## Al5Co2 in P6_3/mmc
revPBE results
mean atomic volume: 14.1 A^3/atom
observed: volume = 13.67 Å³/atom (diffraction)

## tetragonal thallium monoselenide
r²SCANh results
mean atomic volume: 29.2 A^3/atom
observed: volume = 28.02 Å³/atom (diffraction)

## α-calcium silicon nitride
SCAN results
mean atomic volume: 12.0 A^3/atom
observed: volume = 12.11 Å³/atom (150 K, diffraction)

## Heusler AlVMn2
r²SCAN+D3 results
mean atomic volume: 13.6 A^3/atom

## yttrium tritelluride in Cmcm
MS2 results
mean atomic volume: 29.8 A^3/atom

## mercury indium sulfide thiospinel
r2SCAN meta-GGA results
mean atomic volume: 23.4 A^3/atom
observed: volume = 22.57 Å³/atom (diffraction)

## marcasite-type osmium diphosphide in Pnnm
vdW-DF3-opt2 results
mean atomic volume: 14.8 A^3/atom
observed: volume = 14.64 Å³/atom (diffraction)

## Sn2ZnSr2OS6 in P-42_1m
RPBE results
mean atomic volume: 26.8 A^3/atom